First-principles data

ThCr2Si2-type PrCo2Si2 (space group I4/mmm), -0.8% biaxial strain in the (001) plane
functional: PBE
volume: 15.1 Å³/atom

CsCl-type RbI (space group Pm-3m)
functional: GW (G₀W₀@PBE)
calculated band gap: 5.57 eV
measured: RbI (Fm-3m): band gap 5.8 eV

Ru7Si4 (space group P-6m2)
functional: MACE-MPA-0 (machine-learned potential)
elastic constant C44: 54.74 GPa
Poisson's ratio (Hill average): 0.406
longitudinal speed of sound in a polycrystal: 6.031 km/s
transverse speed of sound in a polycrystal: 2.400 km/s
elastic Debye temperature: 335.2 K

YVAs2 (space group P4/mmm, no. 123), (001) biaxial strain, ε∥ = +3%, ε⊥ = 0
functional: PBEsol
density of states within about 0.4 eV of the Fermi level: 0.822 states/eV per atom
largest spin moment on one atom: 2.002 μB
energy relative to the unstrained cell: 24.73 meV/atom
mean in-plane stress, positive in tension: 6.086 GPa

ScCuSTe (space group Pmm2, no. 25)
functional: PET-OMat-S (machine-learned potential)
lowest optical phonon at the zone centre (negative if imaginary): 86.56 cm⁻¹

GaSe, two-dimensional crystal, in-plane uniaxial ε = -3%, ⊥ shortest lattice translation
functional: PBE
remark: without LO-TO splitting
highest zone-center phonon frequency: 298 cm-1

ordered Ge0.5Sn0.5Te2, two-dimensional crystal
functional: PBEsol
lowest optical phonon at the zone centre (negative if imaginary): 27.79 cm⁻¹

C40 WSi2
functional: PET-OMat-S (machine-learned potential)
volume: 13.6 Å³/atom
measured: WSi2 (I4/mmm): volume 13.48 Å³/atom (diffraction)